{"formula": "Al6As5Sb", "sg": "C222", "case": "at 2 GPa", "xc": "PET-OMAD-S+D3(BJ) (machine-learned potential)", "volume per atom [Å³ per atom]": 22.5}
{"formula": "RbRhTe2", "sg": "R-3m", "xc": "DFT-HSE06", "volume per atom [Å³ per atom]": 29.2}
{"formula": "Be1 Bi2 Cs2 K2", "sg": "R-3m", "xc": "PET-MAD-S 1.6 (machine-learned potential)", "volume per atom [Å³ per atom]": 48.5}
{"formula": "Cl1 O1 Yb1", "sg": "R-3m", "case": "under 4 GPa", "xc": "r2SCAN+D3(BJ)", "volume per atom [Å³ per atom]": 17.0}
{"formula": "Al1 Ga1 N2", "sg": "P4/nmm", "case": "4/4 SL", "xc": "DFT-PBEsol", "volume per atom [Å³ per atom]": 8.9}
{"formula": "Cu4Pt", "sg": "C2/m", "xc": "DFT-PBEsol", "remark": "doubtful: it relaxed to a cell whose proportions differ from the given one's by over 8%", "volume per atom [Å³ per atom]": 12.2}
{"formula": "Ag1 Ca3 In2", "sg": "P4/mmm", "xc": "HISS", "volume per atom [Å³ per atom]": 28.1}
{"formula": "Hg2 Mg1 Te4 Zn1", "sg": "Pmm2", "xc": "MACE-MPA-0 (machine-learned potential)", "volume per atom [Å³ per atom]": 34.6}
{"formula": "Ga7AlP8", "sg": "R3m", "xc": "DFT-r2SCAN", "volume per atom [Å³ per atom]": 20.3}
{"formula": "Ge1 Mg4 O8 Si1", "sg": "P3m1", "xc": "rigid-ion Morse (force field)", "volume per atom [Å³ per atom]": 11.1}
{"formula": "Br1 Cs2 F5 K1 Mo1", "sg": "I4mm", "case": "biaxially strained by -3% in the (001) plane", "xc": "DFT-r2SCAN", "volume per atom [Å³ per atom]": 23.7}
{"formula": "Bi1 Cl6 In1", "sg": "P312", "xc": "r2SCAN+D3(BJ)", "volume per atom [Å³ per atom]": 29.4}
{"formula": "Ag5 Sn1", "sg": "R32", "xc": "DFT (LDA)", "volume per atom [Å³ per atom]": 17.0}
{"formula": "C1 Hf4 Mg2 N1", "sg": "P-3m1", "xc": "DFT-r2SCAN", "volume per atom [Å³ per atom]": 17.7}
{"formula": "PtNi5", "sg": "P-6m2", "case": "+0.75% biaxial strain in the (0001) plane", "xc": "HSEsol", "remark": "doubtful", "volume per atom [Å³ per atom]": 12.0}
{"formula": "Ti", "sg": "P6/mmm", "xc": "spline MEAM (force field)", "volume per atom [Å³ per atom]": 17.2, "experiment": "Ti (P63/mmc): volume = 17.66 Å³/atom (diffraction)"}
{"formula": "Bi1 Sb1 Te3", "sg": "Cm", "xc": "rVV10", "volume per atom [Å³ per atom]": 35.6}
{"formula": "Ba1 In3 Sb1", "sg": "I4mm", "xc": "DFT-r2SCAN", "volume per atom [Å³ per atom]": 32.1}
{"formula": "Ga2 Ni1 Zr6", "sg": "P-62m", "case": "under 4 GPa", "xc": "DFT-PBEsol", "volume per atom [Å³ per atom]": 18.7}
{"formula": "Cs4AgI3", "sg": "Cmmm", "case": "at 4 GPa", "xc": "rSCAN", "volume per atom [Å³ per atom]": 44.0}
{"formula": "YTaAl4", "sg": "F-43m", "xc": "DFT-r2SCAN", "volume per atom [Å³ per atom]": 17.7}
{"formula": "Al5 As1 In1 Sb5", "sg": "P3m1", "xc": "DFT-HSE06", "volume per atom [Å³ per atom]": 29.2}
{"formula": "La1 Os1 Si3", "sg": "I4mm", "case": "biaxially strained by -1% in the (001) plane", "xc": "DFT-HSE06", "volume per atom [Å³ per atom]": 17.9}
{"formula": "Ag2 Cu1 Pd1", "sg": "I4/mmm", "xc": "DFT-PBEsol", "volume per atom [Å³ per atom]": 14.8}